Task: estimate the HSE06 result for ScTaO4 [I-4m2] (+3% uniaxial strain along [100]).
Answer: calculated band-gap energy 4.07 eV

Q: What does revPBE give for orthorhombic TiVGe2 [Pmm2, #25] ([001], [010] shear strain component = +2.25%)?
A: The calculated band-gap energy is 0.00 eV.

Task: estimate the r2SCAN result for monoclinic CdHg4ZnTe6 [Cm, #8] (remark: doubtful: so small a gap may close between the k-points).
Answer: calculated band-gap energy 0.08 eV

Task: estimate the HSE06 result for tetragonal Ba3Sn2TiO9 [P4/mmm, #123] (biaxially strained by +1.6% in the (100) plane).
Answer: calculated band-gap energy 2.73 eV

In experiments on MnTe (P63/mmc), the band gap is 1.3 eV (roughly, an indirect gap, at liquid-helium temperature, on a bulk sample).
Task: estimate the vdW-DF-cx result for rhombohedral MnTe (manganese(II) telluride) [R-3m, #166].
Answer: calculated band-gap energy 0.28 eV

Task: estimate the HSE06 result for Pb2Hg3SeTe4 [Imm2] (+1.2% shear strain between [001] and [100]).
Answer: calculated band-gap energy 0.92 eV

Q: What does LDA give for cubic K2SeBr6 (potassium hexabromoselenate) [Fm-3m, #225] (-1% [110] uniaxial strain)?
A: The calculated band-gap energy is 1.19 eV.

When ScN (rock salt, Fm-3m) is measured, the band gap is 1.2 eV (ARPES).
Q: What does HSEsol give for h-scandium mononitride?
A: The calculated band-gap energy is 1.36 eV.